DFT results

At the HSE06@PBE level, ordered Ga$_{0.75}$Al$_{0.25}$Sb (P$\bar{4}$m2) shows a calculated minimum direct energy gap of 0.974 eV.
At the DFT (PBEsol) level, ordered Mg$_{0.375}$Zn$_{0.625}$O (P3m1) (25% unlike-species pairs, P3m1 ordering) shows a calculated minimum direct energy gap of 1.301 eV.
According to hybrid DFT (HSE06), MgPbS$_{2}$ (P4/mmm) (remark: doubtful: the gap is so narrow that the bands may be crossed or inverted) has a calculated minimum direct energy gap of 0.570 eV.
According to DFT (LDA), SrGeTeO$_{6}$ (P312) has a calculated minimum direct energy gap of 3.419 eV.
According to B3LYP, HfSiO$_{4}$ (P$\bar{4}$m2) has a calculated minimum direct energy gap of 4.209 eV.
At the HSE03 level, BaCaTi2O6 (P4/mmm) (-2.4% biaxial strain in the (110) plane) shows a calculated minimum direct energy gap of 3.094 eV.
At the PBEsol+D3 level, HgZn$_{3}$S$_{2}$Se$_{2}$ (Amm2) (under biaxial strain of +1% in the (010) plane) shows a calculated minimum direct energy gap of 0.672 eV.
At the DFT (PBE) level, BP (P6$_{3}$mc) (lattice parameters set to BAs values) shows a calculated minimum direct energy gap of 2.281 eV. As measured, BP (F-43m) has a smallest direct gap of 4.25 eV (film, photo- and electroreflectance).
According to DFT (PBEsol), ordered Sc$_{0.5}$In$_{0.5}$N (P4/mmm) (+1.2% strain applied along the [110] axis) has a calculated minimum direct energy gap of 0.862 eV.
At the hybrid DFT (HSE06) level, tetragonal PbTiO$_{3}$ (under biaxial strain of -1.2% in the (110) plane) shows a calculated minimum direct energy gap of 3.894 eV.
According to RPBE+D3, SnMgO$_{2}$ (P4mm) (at p = 4 GPa) has a calculated minimum direct energy gap of 1.645 eV.
At the HSE06@PBE level, InGa$_{2}$Al$_{2}$As$_{5}$ (Cm) (+2% strain applied along the [010] axis) shows a calculated minimum direct energy gap of 1.107 eV.
At the GW (G₀W₀@PBE) level, ordered Ge$_{0.5}$Sn$_{0.5}$O$_{2}$ (F$\bar{4}$3m) shows a calculated minimum direct energy gap of 4.387 eV.
At the hybrid DFT (HSE06) level, K$_{2}$PtH$_{6}$ (Fm$\bar{3}$m) shows a calculated minimum direct energy gap of 5.188 eV.
According to RPBE, Rb$_{2}$ZrClI$_{5}$ (I4mm) (at p = 2 GPa) has a calculated minimum direct energy gap of 1.438 eV.
According to PW91, ordered Mg$_{0.25}$Zn$_{0.75}$S (P3m1) has a calculated minimum direct energy gap of 2.317 eV. Experiment gives Mg0.25Zn0.75S (alloy, P63mc) a band gap of 3.95 eV (film, 300 K, optical transmission).
According to PBE0@PBE, ordered Ga$_{0.5}$Al$_{0.5}$N (R3m) ([11$\bar{2}$0], [1$\bar{1}$00] shear strain component = +4.5%) has a calculated minimum direct energy gap of 4.491 eV.
According to DFT (r2SCAN), CdF$_{2}$ (P4$_{2}$/mnm) has a calculated minimum direct energy gap of 3.518 eV. As measured, CdF2 (Fm-3m) has a smallest direct gap of 8.4 eV.
According to GW (G₀W₀@PBE), Al$_{3}$PAsSb (P3m1) (at p = 8 GPa) has a calculated minimum direct energy gap of 1.463 eV.
At the PBE0@PBE level, La2YAl3O9 (P-3m1) (+1.6% uniaxial strain along [11-20]) shows a calculated minimum direct energy gap of 5.845 eV.
According to revPBE, KLaSn$_{2}$O$_{6}$ (P4/mmm) (under biaxial strain of +2.4% in the (001) plane) has a calculated minimum direct energy gap of 1.807 eV.
According to PBE0@PBE, ordered Ta$_{0.5}$Nb$_{0.5}$N (C2) has a calculated minimum direct energy gap of 2.017 eV.
At the DFT (PBEsol) level, Hf$_{3}$Si$_{3}$N$_{8}$ (R3) ([0001], [1$\bar{1}$00] shear strain component = +1.12%) (remark: doubtful: the k-points may have missed a band edge, or a crossing of bands) shows a calculated minimum direct energy gap of 2.720 eV.
According to hybrid DFT (HSE06), SrTiO3 (Amm2) has a calculated minimum direct energy gap of 3.925 eV. As measured, SrTiO3 (cubic perovskite) has a smallest direct gap of 3.75 eV (Γ-Γ).